Calculated properties

compound & space group & method & remark & Pugh's ratio B/G & speed of sound (longitudinal) [km s⁻¹] & transverse wave speed c_T [km s⁻¹] & mean sound speed [km s⁻¹] & Θ_D [K] & minimum lattice thermal conductivity [W/mK] & experimental value \\
\hline
AuIn7 & Fm-3m & r²SCAN & metallic, and in good metals electrons carry most of the heat & 10.5 & 2.51 & 0.73 & 0.83 & 85 & 0.26 & - \\
tetragonal CuMnAs & - & r²SCAN & - & 2.40 & 4.33 & 2.24 & 2.51 & 303 & 0.80 & CuMnAs (orthorhombic TiNiSi-type, Pnma): Debye temperature = 274 K (single crystal, calorimetric, low-temperature heat capacity fit) \\
GaAuAg6 & P4/mmm & r²SCAN & metallic, and in good metals electrons carry most of the heat & 4.07 & 3.58 & 1.54 & 1.74 & 201 & 0.56 & - \\
HfZrPt & Pnma & r²SCAN & metallic, and in good metals electrons carry most of the heat & 3.33 & 3.99 & 1.85 & 2.08 & 226 & 0.57 & - \\
Sn2ZnHgSb4 & I-4 & r2SCAN+rVV10 & - & 2.05 & 3.54 & 1.92 & 2.15 & 200 & 0.40 & - \\
stannite ZnCu2GeSe4 & - & r²SCAN & - & 2.26 & 4.42 & 2.33 & 2.61 & 278 & 0.65 & Debye temperature = 260 K (polycrystal, from elastic constants, from ultrasonic pulse-echo speeds of sound) \\
InCu4Y5 & P4/mmm & r²SCAN & metallic, and in good metals electrons carry most of the heat & 2.04 & 4.39 & 2.39 & 2.67 & 284 & 0.65 & - \\
Zn3Pt2Zr & P6/mmm & r²SCAN & metallic, and in good metals electrons carry most of the heat & 2.53 & 4.66 & 2.37 & 2.66 & 314 & 0.82 & - \\
skutterudite Pt4NdGe12 & - & r²SCAN & metallic, and in good metals electrons carry most of the heat & 5.46 & 4.00 & 1.54 & 1.74 & 194 & 0.55 & - \\
PaHSe2 & R3m & r2SCAN+rVV10 & - & 1.80 & 3.13 & 1.77 & 1.97 & 210 & 0.48 & - \\
CuK2RbCs2Sb2 & R-3m & r2SCAN+rVV10 & - & 1.90 & 2.72 & 1.51 & 1.69 & 149 & 0.28 & - \\
Pu3Co & Cmcm & r²SCAN & metallic, and in good metals electrons carry most of the heat & 2.05 & 2.32 & 1.26 & 1.41 & 146 & 0.33 & - \\